Q: What does LDA give for Si(As) in WZ AlAs (site fraction 1/24) (remark: doubtful: it includes the strain energy of another functional's geometry)?
A: The substitutional energy is 2.20 eV.

Task: estimate the PBEsol result for the (010) surface of FeAs2 (Pnnm) (15.0 Å film).
Answer: vacuum work function 5.01 eV

Task: estimate the HSE03 result for Ba3 Bi1 Na3 P2 (No. 174).
Answer: calculated band gap 0.93 eV

Task: estimate the PBEsol result for Ge1 Mn8 Ru4 Si3 (No. 215) (remark: doubtful: the average over energy may be far from the value at the Fermi level itself, and can even change the other way).
Answer: spin polarization near the Fermi level 71.50 %

Task: estimate the rev-vdW-DF2 result for Bi(Ge) in Ge1 Si1 W1 (No. 107) (site fraction 1/9).
Answer: mean density of states in a window of roughly ±0.4 eV centred on EF 0.218 states/eV per atom

Task: estimate the PET-OMat-S+D3(BJ) (machine-learned potential) result for a neutral Sc vacancy (site 1 of 2) in Sc4In3N7 (C2/m) (42-atom cell, from the pure elements).
Answer: formation enthalpy 9.16 eV

Q: What does PBE+D3 give for As2 Ca3 Hg3 P1 (No. 189)?
A: The mean density of states in a window of roughly ±0.4 eV centred on EF is 0.383 states/eV per atom.

Q: What does HSE06 give for brucite-type H2CdO2?
A: The calculated maximum gap around the Fermi energy is 3.415 eV and the calculated E_gap (HOMO-LUMO) is 3.415 eV.
As measured, H2CdO2 (P-3m1) has a band gap of 4.45 eV (nanostructure, 40 nm, optical absorption).

Q: What does r2SCAN+rVV10 give for a sheet of TlI (Cmcm) (3 layers)?
A: The nearest-neighbor distance averaged over all atoms is 3.303 Å, the vertical height h between the lowest and highest atoms is 16.54 Å and the average interlayer distance d is 6.445 Å.

Q: What does r2SCAN give for Al1 As1 Ga1 N1 (No. 25) (remark: doubtful: it includes the strain energy of another functional's geometry)?
A: The Ga2NAs–Al2NAs mixing energy (P-4m2 endmembers as reference) is -9.391 meV per atom.

Task: estimate the PBE result for Sn3Ge3Si4 (Imm2).
Answer: lattice parameter along the a axis 4.174 Å, unit-cell edge length b 4.175 Å and lattice parameter c 29.59 Å

Q: What does PBEsol give for K1 O6 Rb1 W2 (No. 225)?
A: The mean density of states in a window of roughly ±0.4 eV centred on EF is 0.200 states/eV per atom, the Voigt–Reuss–Hill shear modulus is 134.3 GPa, the modulus of elasticity (Hill average) is 334.6 GPa, the frequency of the highest optical mode at Γ in the computed cell is 805.1 cm^-1, the Hill-averaged Poisson ratio is 0.245 and the longitudinal acoustic velocity (polycrystalline average) is 7.051 km/s.

Task: estimate the SevenNet-l3i5 (machine-learned potential) result for Al1 Li4 Sn3 Sr4 (No. 156).
Answer: bulk modulus B 26 GPa

Task: estimate the r2SCAN result for the (11-20) facet of CuPt-ordered InGaSb2 (film thickness 4.5 Å).
Answer: calculated smallest valence-to-conduction band gap at the same k-point 1.580 eV
Measurements on bulk Ga0.5In0.5Sb (alloy, F-43m) find a band gap of 0.34 eV.

Q: What does BLYP give for Y(Sc) (q = 0) (site 2 of 3) in N6 Sc5 Y1 (No. 10) (supercell size: 24 atoms, reference: pure elements) (remark: doubtful: it includes the strain energy of another functional's geometry)?
A: The formation enthalpy is 1.17 eV.

Task: estimate the rVV10 result for In2 S1 Se1 (No. 160) (remark: doubtful: it includes the strain energy of another functional's geometry).
Answer: enthalpy of formation -0.52 eV per atom